1. silicon phosphide (No. 164): HSE06 volume 23.2 Å³ per atom [measured: SiP (Cmc21): volume = 20.64 Å³/atom (293 K, diffraction)]
2. Hf<sub>2</sub>TiN<sub>3</sub> (No. 139), spin-orbit: if heavy: Eliashberg theory (on r2SCAN's linear response, with PBEsol's spin-orbit correction) coherence length without defects in r2SCAN, with any correction for spin-orbit coupling 35 nm, spread of the superconducting gap over the Fermi surface in r2SCAN, with any correction for spin-orbit coupling 107 %, product of λ and the phonons' mean square energy in r2SCAN, with any correction for spin-orbit coupling 919 meV²
3. Ba<sub>4</sub>CrHfMo<sub>2</sub>O<sub>12</sub> (No. 166), double counting: following, bands: r2scan, kelvin: 600: r2SCAN+DMFT at 600 K resistivity's change with a tenth of the assumed scattering rate 21 %, paramagnet's power factor at 600 K by DMFT 0.3 μW/(cm K²), paramagnet's electronic thermal conductivity at 600 K by DMFT 1.4 W/(m K)
4. Rb4Hf2(O2)F10 (C2/m): BSE on r2SCAN linear dichroism of the O K edge 17.95 Mb, depth of the O K edge's first peak under the conduction band by the Bethe-Salpeter equation 6.5 eV
5. Cu<sub>4</sub>TiTeSe<sub>3</sub> (No. 160): r2SCANh net magnetic moment 0.00 μB per atom
6. AlCr<sub>2</sub>Te<sub>4</sub> (No. 227): r2SCAN volume 27.4 Å³ per atom
7. MnP-type iridium monosilicide (No. 62): r2SCAN highest zone-centre line's slope with pressure 1.71 cm⁻¹ per GPa, highest zone-centre line's Grüneisen parameter 0.84, highest Raman-active line's slope with pressure 5.13 cm⁻¹ per GPa, least Grüneisen parameter of a zone-centre line above 50 cm⁻¹ 0.40, bulk modulus under hydrostatic pressure 214 GPa, highest vibration at Γ, without the longitudinal shift 434 cm⁻¹
8. KCoMn2O6 (C2/m): r2SCAN+U bulk modulus 119 GPa
9. Sb2Se2S (Pnma), temperature: 300: r2SCAN+rVV10 lattice thermal conductivity in its best direction at 300 K by the Boltzmann equation in r2SCAN 2.26 W/(m K), mean lattice thermal conductivity with one isotope of each element at 300 K by the Boltzmann equation in r2SCAN 1.16 W/(m K), share of the heat-carrying phonons' scattering that is by four-phonon collisions at 300 K by the Boltzmann equation in r2SCAN 12.2 %, free path beyond which half of the heat is carried at 300 K by the Boltzmann equation in r2SCAN 12.6 nm
10. ZnSb<sub>2</sub> (No. 14), temperature: 300: Boltzmann equation in r2SCAN mean lattice thermal conductivity at 300 K by the Boltzmann equation in r2SCAN 6.73 W/(m K), lattice thermal conductivity in its worst direction at 300 K by the Boltzmann equation in r2SCAN 5.53 W/(m K), ratio of the best direction's lattice thermal conductivity to the worst's at 300 K by the Boltzmann equation in r2SCAN 1.59, mean width of the phonons, as a share of their frequency, at 300 K by the Boltzmann equation in r2SCAN 0.92 %, share of the lattice thermal conductivity that is tunnelling between modes at 300 K by the Boltzmann equation in r2SCAN 1.65 %
11. beryllium silicate (No. 122), temperature: 300: r2SCAN lattice thermal conductivity along c at 300 K by the Boltzmann equation in r2SCAN 84.61 W/(m K)
12. SrBiO<sub>2</sub>I (No. 62): r2SCAN+rVV10 density 6.66 g/cm³, energy above competing phases 19 meV/atom, cohesive energy 4.37 eV/atom